Computed values

Experiment gives InSe (R3m) a work function of 4.5 eV ((001) face, XPS secondary-electron cutoff).
Task: estimate the PW91 result for the NaCl-type indium monoselenide (110) surface (10.5 Å slab).
Answer: E_vac − EF 4.35 eV

Task: estimate the DFT-r2SCAN result for the (11-20) facet of InBi (indium bismuthide) [P6_3/mmc, #194] (8.7 Å slab).
Answer: E_vac − EF 4.60 eV